DFT results

Calculations on 2H-molybdenum(IV) telluride ((11-20) biaxial strain, ε = +0.75%) with r²SCAN+rVV10 yield an a of 3.560 Å, a cell length c of 14.29 Å, a calculated density of 7.474 g cm⁻³, an average distance from each atom to its closest neighbor of 2.721 Å, a smallest first-neighbour distance of molybdenum of 2.721 Å and a longest center-to-vertex distance in the Mo coordination polyhedron of 2.728 Å. Experiment gives unstrained MoTe2 (hexagonal, P63/mmc) a density of 7.7 g/cm³ (298 K). Experiment gives unstrained MoTe2 (P63/mmc) a = 3.52, c = 13.91 Å (single crystal, 100 K, single-crystal X-ray diffraction).

With GGA-PBEsol, we obtain for tetragonal ordered ZnSe0.2Te0.8 in I-4 (remark: without LO-TO splitting) a top zone-centre optical mode of 206 cm⁻¹.

With r2SCAN meta-GGA, we obtain for rhombohedral ordered Zn2PCl0.5I0.5 in R-3m a volume per atom of 19.6 Å3/atom.

Calculations on Ti2Fe2Ir2SnAl in P-4m2 (-3% uniaxial strain along [110]) with r2SCAN meta-GGA yield an a of 4.186 Å, a cell length c of 6.378 Å, a calculated density of 10.96 g cm⁻³, an average distance from each atom to its closest neighbor of 2.606 Å, a smallest first-neighbour distance of iron of 2.596 Å and a longest center-to-vertex distance in the Fe coordination polyhedron of 3.332 Å.